Simulation summary

## bismuth copper oxide (BiCuO2) (P2_1/m)
r2SCAN+rVV10 results
volume: 15.7 Å³/atom

## barium indium aluminum oxide (Ba2InAlO5) (P6_3/mmc)
DFT-r2SCAN results
volume: 16.3 Å³/atom
experiment: volume 15.78 Å³/atom (diffraction)